formula, symmetry, case, experiment, functional, remark, result
lithium strontium antimonide Li4SrSb2, R-3m, -, -, rev-vdW-DF2, -, theoretical lowest direct band-gap energy E_dir 1.539 eV
BaEu4Y intermetallic, P4/mmm, -, -, HSE, doubtful: it relaxed to a cell whose proportions differ from the given one's by over 8%, DOS near E_F (about ±0.2 eV) 0.994 states/eV per atom; spin polarisation near the Fermi level 14.74 %; largest single-site spin moment (m_max) 7.237 μB
zinc-blende SiGe, F-43m, +2.4% strain applied along the [001] axis, "Si0.5Ge0.5 (diamond-type random alloy, Fd-3m): highest zone-centre phonon = 490 cm⁻¹ (film, 300 K, Raman scattering)", PET-OMAD-S (machine-learned potential), without LO-TO splitting, maximum zone-center phonon frequency (no LO-TO splitting) 401 cm^-1
TaGa2Al intermetallic, I4/mmm, -, -, r²SCAN, -, mean atomic volume 15 Å³/atom
post-perovskite magnesium metagermanate, Cmcm, +2.25% strain applied along the [010] axis, "unstrained MgGeO3 (C2/c): volume = 10.88 Å³/atom (293 K, diffraction)", rigid-ion Morse (force field), -, mean atomic volume 10 Å³/atom
Y4Fe4BC3, I4mm, -, -, GGA-PBEsol, -, K_0 98 GPa
TiPd2 intermetallic, Immm, -, -, HSE, -, theoretical energy gap 0.0 eV
CsRbTe2, Pmc21, "+2% biaxial strain in the (001) plane, other dimensions held", -, GGA-PBEsol, -, strain-induced change in total energy 2.895 meV per atom; average in-plane stress (σ_xx + σ_yy)/2 (tensile > 0) 0.533 GPa
potassium sodium zinc telluride KNaZnTe2, I-4m2, -, -, PET-OMat-S (machine-learned potential), -, Hill-averaged shear modulus G_H 5.24 GPa; Young's modulus (Voigt–Reuss–Hill average) 14.35 GPa; C11 37.09 GPa; C12 11.93 GPa; C13 8.70 GPa; C33 31.65 GPa
copper gold indium antimonide CuAu2InSb2, P-4m2, -, -, GGA-PBEsol, -, heat of formation 0.0 eV atom⁻¹
cristobalite-type PNO, I2_12_12_1, -, "PNO (alloy, I-42d): formation enthalpy = -371.7 kJ/mol (298 K, high-temperature solution calorimetry in sodium molybdate melt)", GGA-PBEsol, -, heat of formation -1.3 eV atom⁻¹
strontium beryllium arsenide Sr2BeAs2, Cmc2_1, -, -, GGA-PBEsol, -, mean atomic volume 26 Å³/atom
SrLaYAg intermetallic, P4mm, -, -, r²SCAN, -, "DOS near E_F (about ±0.2 eV) 1.283 states/eV per atom; ⟨v_F⟩ 2.438 10⁵ m/s; intraband plasma frequency ω_p (isotropic average) 2.753 eV; basal-plane Drude plasma energy ħω_p 3.062 eV; ħω_p,c 1.995 eV; mean ρ_0 × λ over crystal directions 20.89 10⁻¹⁶ Ω m²"
ScBiSbInO6, R3, -, -, GGA-PBEsol, -, polycrystalline transverse sound velocity 2.181 km s⁻¹; Debye temperature from elastic constants 298.8 K
HgAlSBr, P3m1, -, -, LDA, -, average electron effective mass 0.26 m0
molybdenum hemicarbide, P-3m1, -, -, HSE, without LO-TO splitting, maximum zone-center phonon frequency (no LO-TO splitting) 631 cm^-1
Mg2MoO5, Cmcm, -, -, r²SCAN, -, theoretical energy gap 2.1 eV
LiAgSc2S4, I-4, -, -, GGA-PBEsol, -, average electron effective mass 0.95 m0
cesium potassium bromide CsKBr2, Fm-3m, using the RbKBr2 cell parameters, -, DD-RSH-CAM, -, theoretical energy gap 7.3 eV
Au2TiAl intermetallic, Fm-3m, using the Zr2TiAl cell parameters, -, GGA-PBEsol, -, DOS near E_F (about ±0.2 eV) 0.678 states/eV per atom; ⟨v_F⟩ 3.660 10⁵ m/s
Hf2Mn3Fe intermetallic, R-3m, -1% strain applied along the [0001] axis, -, vdW-DF-cx, -, magnetic moment per atom 0.5 μ_B/atom
Al4BSb5, R3m, -, -, SevenNet-0 (machine-learned potential), -, mean atomic volume 28 Å³/atom
tantalum tungsten molybdenum phosphide TaW2MoP4, Amm2, -, -, optB88-vdW, -, mean atomic volume 15 Å³/atom
CsKS, P42/mmc, -, -, M08-SO, -, theoretical energy gap 3.7 eV
nickel tungsten telluride NiWTe, P3m1, -, -, r²SCAN+SOC, -, DOS near E_F (about ±0.2 eV) 0.843 states/eV per atom
calcium niobium oxide CaNb2O5, Pmmn, -, -, GGA-PBEsol, -, frequency of the lowest Γ-point optical mode (negative values denote imaginary frequencies) -35.82 cm^-1
TaNb2Au6Pb3 intermetallic, Cmmm, using the TaNb2Au6Ga3 cell parameters, -, SOGGA, -, DOS near E_F (about ±0.4 eV) 0.460 states/eV per atom
Rb2AuI, Fm-3m, -, -, SevenNet-l3i5 (machine-learned potential), -, heat of formation -0.9 eV atom⁻¹
KAlO2, I-42d, -, -, GGA-PBEsol, -, ω_max(Γ) of the simulation cell 832.0 cm^-1
Nb2VMo intermetallic, F-43m, -, -, r²SCAN, -, mean atomic volume 16 Å³/atom
BaSrPtZn intermetallic, R3m, -, -, GGA-PBEsol, -, mean atomic volume 34 Å³/atom
SnPb4SeTe4, C2/m, +2% strain applied along the [001] axis, -, HSE, -, cell length a 15.04 Å; b-axis lattice constant 4.506 Å; c 11.33 Å; theoretical density 7.684 g/cm^3; average nearest-neighbor distance 3.155 Å; shortest Sn–X distance (X in the first shell) 3.180 Å